First-principles data

Sr2Al4Te5Se3 (P1)
functional: PBEsol
polycrystalline longitudinal sound velocity: 3.341 km/s
transverse acoustic velocity v_T in polycrystalline form: 1.918 km/s
elastic-constant Debye temperature T_D: 204.7 K

ScCuNiSn (F-43m)
functional: PET-OMat-S (machine-learned potential)
polycrystalline longitudinal sound velocity: 4.809 km/s
transverse acoustic velocity v_T in polycrystalline form: 2.415 km/s
elastic-constant Debye temperature T_D: 321.4 K

Ca2ScO3 (Immm)
functional: PBEsol
polycrystalline longitudinal sound velocity: 8.277 km/s
transverse acoustic velocity v_T in polycrystalline form: 4.967 km/s
elastic-constant Debye temperature T_D: 707.1 K

Ti2NbAl3 (Cmmm)
functional: PBEsol
polycrystalline longitudinal sound velocity: 6.972 km/s
transverse acoustic velocity v_T in polycrystalline form: 3.913 km/s
elastic-constant Debye temperature T_D: 515.3 K

Sc4P3Se (Pm-3m)
functional: PET-OMAD-S (machine-learned potential)
polycrystalline longitudinal sound velocity: 6.662 km/s
transverse acoustic velocity v_T in polycrystalline form: 3.971 km/s
elastic-constant Debye temperature T_D: 495.8 K

SnSi5Ge4 (Imm2)
functional: PET-OMAD-S (machine-learned potential)
polycrystalline longitudinal sound velocity: 5.596 km/s
transverse acoustic velocity v_T in polycrystalline form: 3.222 km/s
elastic-constant Debye temperature T_D: 378.7 K

La4S2TeSeH4 (C2/m)
functional: HSE06
polycrystalline longitudinal sound velocity: 4.962 km/s
transverse acoustic velocity v_T in polycrystalline form: 2.979 km/s
elastic-constant Debye temperature T_D: 364.5 K

MoRhCu4 (F-43m)
functional: PET-OMAD-S (machine-learned potential)
polycrystalline longitudinal sound velocity: 5.560 km/s
transverse acoustic velocity v_T in polycrystalline form: 2.810 km/s
elastic-constant Debye temperature T_D: 407.7 K

ordered Sr0.5Ca0.5S3 (P-4)
functional: PBEsol
polycrystalline longitudinal sound velocity: 5.173 km/s
transverse acoustic velocity v_T in polycrystalline form: 3.003 km/s
elastic-constant Debye temperature T_D: 363.8 K

cubic perovskite CsMgCl3 (Pm-3m)
functional: SevenNet-0 (machine-learned potential)
polycrystalline longitudinal sound velocity: 3.980 km/s
transverse acoustic velocity v_T in polycrystalline form: 2.212 km/s
elastic-constant Debye temperature T_D: 243.9 K

Cr3Si-type Nb3Sb, at 4 gigapascals
functional: PBEsol
polycrystalline longitudinal sound velocity: 5.950 km/s
transverse acoustic velocity v_T in polycrystalline form: 3.203 km/s
elastic-constant Debye temperature T_D: 409.6 K
experimental value: Nb3Sb (Pm-3n) at ambient pressure: Debye temperature 345 K (by calorimetry)

In5GaAs6 (P31m)
functional: PBEsol
polycrystalline longitudinal sound velocity: 4.105 km/s
transverse acoustic velocity v_T in polycrystalline form: 2.216 km/s
elastic-constant Debye temperature T_D: 244.9 K

nickel monoaluminide (P213)
functional: PET-OMAD-S (machine-learned potential)
polycrystalline longitudinal sound velocity: 6.598 km/s
transverse acoustic velocity v_T in polycrystalline form: 3.640 km/s
elastic-constant Debye temperature T_D: 527.5 K

platinum ditelluride (Fd-3m)
functional: PBEsol
polycrystalline longitudinal sound velocity: 2.413 km/s
transverse acoustic velocity v_T in polycrystalline form: 1.262 km/s
elastic-constant Debye temperature T_D: 137.6 K

Mg2Si2As3P (C2)
functional: r2SCAN
polycrystalline longitudinal sound velocity: 5.898 km/s
transverse acoustic velocity v_T in polycrystalline form: 3.207 km/s
elastic-constant Debye temperature T_D: 376.3 K

Rh7Al (Fm-3m)
functional: GFN1-xTB (tight binding)
polycrystalline longitudinal sound velocity: 5.334 km/s
transverse acoustic velocity v_T in polycrystalline form: 3.042 km/s
elastic-constant Debye temperature T_D: 422.7 K

Ir3SnPb2 (R32)
functional: PBEsol
polycrystalline longitudinal sound velocity: 3.838 km/s
transverse acoustic velocity v_T in polycrystalline form: 1.868 km/s
elastic-constant Debye temperature T_D: 229.4 K

La2AgSi (Fm-3m)
functional: MACE-MPA-0 (machine-learned potential)
polycrystalline longitudinal sound velocity: 3.487 km/s
transverse acoustic velocity v_T in polycrystalline form: 1.734 km/s
elastic-constant Debye temperature T_D: 194.8 K

Ti3NbB4 (Cm)
functional: PBEsol
polycrystalline longitudinal sound velocity: 9.568 km/s
transverse acoustic velocity v_T in polycrystalline form: 6.064 km/s
elastic-constant Debye temperature T_D: 904.1 K

hafnium monosilicide (Fm-3m)
functional: PET-OMAD-S (machine-learned potential)
polycrystalline longitudinal sound velocity: 4.477 km/s
transverse acoustic velocity v_T in polycrystalline form: 2.284 km/s
elastic-constant Debye temperature T_D: 287.9 K

Ca2Ir (Fm-3m)
functional: PET-OMAD-S (machine-learned potential)
polycrystalline longitudinal sound velocity: 3.727 km/s
transverse acoustic velocity v_T in polycrystalline form: 1.932 km/s
elastic-constant Debye temperature T_D: 217.9 K

Ba2NiSbO6 (Fm-3m)
functional: PBEsol
polycrystalline longitudinal sound velocity: 6.161 km/s
transverse acoustic velocity v_T in polycrystalline form: 3.563 km/s
elastic-constant Debye temperature T_D: 504.4 K

HfZrMoIr (F-43m)
functional: PET-OMat-S (machine-learned potential)
polycrystalline longitudinal sound velocity: 4.642 km/s
transverse acoustic velocity v_T in polycrystalline form: 2.353 km/s
elastic-constant Debye temperature T_D: 300.6 K

BeRuTi2 (P4/mmm)
functional: PBEsol
polycrystalline longitudinal sound velocity: 6.827 km/s
transverse acoustic velocity v_T in polycrystalline form: 3.715 km/s
elastic-constant Debye temperature T_D: 518.4 K